## tetragonal ordered CdS₀.₅Te₀.₅ (P-4m2), +1.5% biaxial strain in the (001) plane
PBEsol results
shear modulus (Hill average): 14.99 GPa
Young's modulus (Hill average): 40.72 GPa
elastic constant C11: 75.42 GPa
elastic constant C12: 29.98 GPa
elastic constant C13: 41.65 GPa

## cubic CuSc (Pm-3m), on the lattice of ScAu
PET-OMAD-S (machine-learned potential) results
shear modulus (Hill average): 30.82 GPa
Young's modulus (Hill average): 78.08 GPa
elastic constant C11: 88.22 GPa
elastic constant C12: 39.54 GPa
elastic constant C44: 36.10 GPa
Poisson's ratio (Hill average): 0.267

## tetragonal ordered CuBr₀.₅Cl₀.₅ (P-4m2)
PBEsol results
shear modulus (Hill average): 11.78 GPa
Young's modulus (Hill average): 33.11 GPa
highest zone-centre vibration of the computed cell: 240.3 cm⁻¹
energy of mixing from CuBr and CuCl in the F-43m structure: 3.599 meV/atom
Poisson's ratio (Hill average): 0.406
longitudinal speed of sound in a polycrystal: 3.852 km/s

## rhombohedral In₂Li₃ (R-3m)
PET-OMAD-S (machine-learned potential) results
shear modulus (Hill average): 21.41 GPa
Young's modulus (Hill average): 52.76 GPa
elastic constant C11: 77.71 GPa
elastic constant C12: 18.49 GPa
elastic constant C13: 5.98 GPa
elastic constant C33: 79.39 GPa

## hexagonal Ag₃Cu₃Sn₂ (P-6m2)
MACE-MPA-0 (machine-learned potential) results
shear modulus (Hill average): 22.39 GPa
Young's modulus (Hill average): 61.27 GPa
elastic constant C11: 97.07 GPa
elastic constant C12: 62.08 GPa
elastic constant C13: 65.14 GPa
elastic constant C33: 127.0 GPa

## trigonal B₂C₂Mg (P-3m1)
PBEsol results
shear modulus (Hill average): 182.8 GPa
Young's modulus (Hill average): 434.5 GPa
elastic constant C11: 666.0 GPa
elastic constant C12: 56.26 GPa
elastic constant C13: 100.5 GPa

## hexagonal AsNb (P6₃/mmc)
PET-MAD-S 1.6 (machine-learned potential) results
shear modulus (Hill average): 63.30 GPa
Young's modulus (Hill average): 165.4 GPa
elastic constant C11: 197.0 GPa
elastic constant C12: 73.64 GPa
elastic constant C13: 142.5 GPa
elastic constant C33: 242.9 GPa

## fcc Pd
PBEsol results
shear modulus (Hill average): 52.89 GPa
Young's modulus (Hill average): 146.2 GPa
elastic constant C11: 246.6 GPa
elastic constant C12: 187.2 GPa
elastic constant C44: 77.78 GPa
Poisson's ratio (Hill average): 0.382
expt.: shear modulus 48.1 GPa (293 K), Young's modulus 117 GPa (99.5% purity), C11 227.1 GPa (cubic, single crystal), C12 176.1 GPa (fcc, 0 K), C44 72 GPa (cubic, single crystal, 298 K, adiabatic), Poisson's ratio 0.393 (polycrystal, 291 K, pure, cast)

## antifluorite Na2S (Fm-3m)
PET-OMAD-S (machine-learned potential) results
shear modulus (Hill average): 15.95 GPa
Young's modulus (Hill average): 40.27 GPa
elastic constant C11: 50.78 GPa
elastic constant C12: 16.93 GPa
elastic constant C44: 15.33 GPa
highest zone-centre vibration of the computed cell: 236.8 cm⁻¹
expt.: C11 81.4 GPa (antifluorite), C12 33.4 GPa (antifluorite), C44 21.3 GPa (antifluorite)

## cubic Ba₄O₃S (Pm-3m)
PBEsol results
shear modulus (Hill average): 33.61 GPa
Young's modulus (Hill average): 85.56 GPa
highest zone-centre vibration of the computed cell: 264.0 cm⁻¹
Poisson's ratio (Hill average): 0.273
longitudinal speed of sound in a polycrystal: 4.447 km/s
transverse speed of sound in a polycrystal: 2.486 km/s

## rhombohedral N₂SiZn (R3m), -4.5% biaxial strain in the (0001) plane
PBEsol results
shear modulus (Hill average): 98.50 GPa
Young's modulus (Hill average): 259.7 GPa
elastic constant C11: 413.0 GPa
elastic constant C12: 165.6 GPa
elastic constant C13: 130.1 GPa

## cubic Pt (Fm-3m)
EAM (force field) results
shear modulus (Hill average): 42.99 GPa
Young's modulus (Hill average): 121.6 GPa
elastic constant C11: 264.8 GPa
elastic constant C12: 222.5 GPa
elastic constant C44: 68.95 GPa
Poisson's ratio (Hill average): 0.414
expt.: shear modulus 60.4 GPa (polycrystal), Young's modulus 170 GPa (fcc, 293 K), C11 346.7 GPa (fcc, 298 K), C12 251 GPa (cubic, single crystal, 298 K), C44 76.5 GPa (single crystal, 300 K), Poisson's ratio 0.39 (fcc, 293 K)

## Li (Im-3m)
PET-OMAD-S (machine-learned potential) results
shear modulus (Hill average): 3.24 GPa
Young's modulus (Hill average): 9.00 GPa
elastic constant C11: 13.54 GPa
elastic constant C12: 13.12 GPa
elastic constant C44: 9.83 GPa
highest zone-centre vibration of the computed cell: 320.3 cm⁻¹
expt.: shear modulus 2.83 GPa (acoustic pulse-echo), Young's modulus 10.7 GPa (298 K, Hill average of elastic constants measured by nanoindentation), C11 13.5 GPa (cubic, single crystal, 298 K, adiabatic), C12 11.44 GPa (bcc, single crystal, 298 K), C44 8.8 GPa (bcc, 298 K)

## tetragonal As₂B₂GaSb (I-4m2)
PET-OMat-S (machine-learned potential) results
shear modulus (Hill average): 61.78 GPa
Young's modulus (Hill average): 150.2 GPa
elastic constant C11: 174.4 GPa
elastic constant C12: 26.90 GPa
elastic constant C13: 57.03 GPa
elastic constant C33: 163.0 GPa

## rhombohedral NaS₂Y (R-3m)
LDA results
shear modulus (Hill average): 34.67 GPa
Young's modulus (Hill average): 85.52 GPa
elastic constant C11: 119.9 GPa
elastic constant C12: 31.60 GPa
elastic constant C13: 29.22 GPa

## LiPN2 (I-42d), +2% uniaxial strain along [100]
PBEsol results
shear modulus (Hill average): 97.22 GPa
Young's modulus (Hill average): 234.1 GPa
energy relative to the unstrained cell: 2.148 meV/atom
uniaxial stress, positive in tension: 3.787 GPa
Poisson's ratio (Hill average): 0.204

## xenotime-type AsLuO₄
PET-OMAD-S (machine-learned potential) results
shear modulus (Hill average): 55.27 GPa
Young's modulus (Hill average): 143.4 GPa
elastic constant C11: 187.6 GPa
elastic constant C12: 54.01 GPa
elastic constant C13: 76.47 GPa
elastic constant C33: 312.1 GPa

## 2H-CuO₂Y (P6₃/mmc)
PET-OMAD-S (machine-learned potential) results
shear modulus (Hill average): 54.94 GPa
Young's modulus (Hill average): 143.6 GPa
elastic constant C11: 195.5 GPa
elastic constant C12: 57.74 GPa
elastic constant C13: 89.21 GPa
elastic constant C33: 284.6 GPa

## rock-salt RbI (Fm-3m)
PET-OMAD-S (machine-learned potential) results
shear modulus (Hill average): 4.97 GPa
Young's modulus (Hill average): 12.95 GPa
elastic constant C11: 25.89 GPa
elastic constant C12: 3.56 GPa
elastic constant C44: 2.68 GPa
Poisson's ratio (Hill average): 0.304
expt.: shear modulus 5.03 GPa (NaCl structure, polycrystal, 298 K, Voigt-Reuss-Hill average of single-crystal constants, from single-crystal elastic constants), Young's modulus 13 GPa (polycrystal, 298 K), C11 25.6 GPa (single crystal, 298 K, adiabatic), C12 3.82 GPa (cubic, single crystal, 300 K), C44 2.79 GPa (cubic, single crystal, 260 K), Poisson's ratio 0.303 (isotropic average of measured elastic constants)

## rock salt ClLi (Fm-3m), at 7.5 GPa
PBE results
shear modulus (Hill average): 35.40 GPa
Young's modulus (Hill average): 89.11 GPa
elastic constant C11: 114.2 GPa
elastic constant C12: 35.12 GPa
elastic constant C44: 32.88 GPa
expt.: ClLi (B1, Fm-3m) at ambient pressure: C12 22.81 GPa (single crystal, 298 K, adiabatic); ClLi (Fm-3m) at ambient pressure: C11 49.27 GPa (single crystal, 300 K), C44 24.95 GPa (single crystal, 300 K); ClLi (NaCl structure, Fm-3m) at ambient pressure: Young's modulus 47.97 GPa (polycrystal, 298 K, Voigt-Reuss-Hill average of single-crystal constants, from single-crystal elastic constants); ClLi (rock salt, Fm-3m) at ambient pressure: shear modulus 19.26 GPa (295 K, Hill average of single-crystal constants, ultrasonic pulse)

## trigonal Hf₂N₃V (P-3m1)
PET-OMAD-S (machine-learned potential) results
shear modulus (Hill average): 129.4 GPa
Young's modulus (Hill average): 332.4 GPa
elastic constant C11: 402.6 GPa
elastic constant C12: 162.4 GPa
elastic constant C13: 198.1 GPa
elastic constant C33: 391.0 GPa

## cubic ordered PbTe₀.₇₅Se₀.₂₅ (Pm-3m)
PBEsol results
shear modulus (Hill average): 27.41 GPa
Young's modulus (Hill average): 68.88 GPa
highest zone-centre vibration of the computed cell: 90.38 cm⁻¹
Poisson's ratio (Hill average): 0.256
longitudinal speed of sound in a polycrystal: 3.172 km/s
transverse speed of sound in a polycrystal: 1.816 km/s

## rhombohedral CMoV (R3m)
SevenNet-l3i5 (machine-learned potential) results
shear modulus (Hill average): 63.09 GPa
Young's modulus (Hill average): 173.0 GPa
elastic constant C11: 334.7 GPa
elastic constant C12: 180.7 GPa
elastic constant C13: 180.4 GPa
elastic constant C33: 271.9 GPa

## hexagonal HfN₄TaZr₂ (P-6m2)
MACE-MPA-0 (machine-learned potential) results
shear modulus (Hill average): 149.5 GPa
Young's modulus (Hill average): 380.1 GPa
elastic constant C11: 494.0 GPa
elastic constant C12: 164.3 GPa
elastic constant C13: 166.7 GPa
elastic constant C33: 506.7 GPa

## rhombohedral KSe₂Y (R-3m)
PET-OMAD-S (machine-learned potential) results
shear modulus (Hill average): 24.45 GPa
Young's modulus (Hill average): 60.74 GPa
elastic constant C11: 76.01 GPa
elastic constant C12: 20.33 GPa
elastic constant C13: 23.42 GPa
elastic constant C33: 66.99 GPa

## tetragonal Ag₂AlGaTe₄ (I-4)
PET-OMAD-S (machine-learned potential) results
shear modulus (Hill average): 16.69 GPa
Young's modulus (Hill average): 44.72 GPa
highest zone-centre vibration of the computed cell: 296.3 cm⁻¹
energy of mixing from AgGaTe2 and AgAlTe2 in the I-42d structure: 0.721 meV/atom
Poisson's ratio (Hill average): 0.340
longitudinal speed of sound in a polycrystal: 3.479 km/s

## tetragonal AlBP₂ (P-4m2)
PBEsol results
shear modulus (Hill average): 74.55 GPa
Young's modulus (Hill average): 184.1 GPa
elastic constant C11: 223.6 GPa
elastic constant C12: 32.53 GPa
elastic constant C13: 74.31 GPa

## hexagonal TeZn (P6₃mc)
PBEsol results
shear modulus (Hill average): 23.71 GPa
Young's modulus (Hill average): 61.49 GPa
elastic constant C11: 84.64 GPa
elastic constant C12: 37.68 GPa
elastic constant C13: 27.36 GPa
expt.: TeZn (F-43m): shear modulus 23.4 GPa, Young's modulus 61.1 GPa

## cubic Ni₃PdSb₄Sc₄ (P-43m)
PET-OMAD-S (machine-learned potential) results
shear modulus (Hill average): 57.01 GPa
Young's modulus (Hill average): 144.8 GPa
highest zone-centre vibration of the computed cell: 256.9 cm⁻¹
energy of mixing from ScNiSb and ScPdSb in the F-43m structure: 6.615 meV/atom
Poisson's ratio (Hill average): 0.270
longitudinal speed of sound in a polycrystal: 5.110 km/s

## 2H-CuScO2 (P63/mmc)
PET-OMAD-S (machine-learned potential) results
shear modulus (Hill average): 31.10 GPa
Young's modulus (Hill average): 87.00 GPa
elastic constant C11: 202.3 GPa
elastic constant C12: 77.58 GPa
elastic constant C13: 103.1 GPa
elastic constant C33: 378.5 GPa

## Cu₂Mg Laves phase
PET-OMAD-S (machine-learned potential) results
shear modulus (Hill average): 44.20 GPa
Young's modulus (Hill average): 114.7 GPa
elastic constant C11: 138.9 GPa
elastic constant C12: 72.54 GPa
elastic constant C44: 53.54 GPa
Poisson's ratio (Hill average): 0.298
expt.: shear modulus 36 GPa (Voigt average from measured stiffnesses), C11 125 GPa, C12 71.7 GPa, C44 42.3 GPa

## chalcopyrite AlCuSe₂ (I-42d)
PET-OMAD-S (machine-learned potential) results
shear modulus (Hill average): 26.76 GPa
Young's modulus (Hill average): 71.24 GPa
elastic constant C11: 91.79 GPa
elastic constant C12: 58.40 GPa
elastic constant C13: 60.06 GPa
elastic constant C33: 91.28 GPa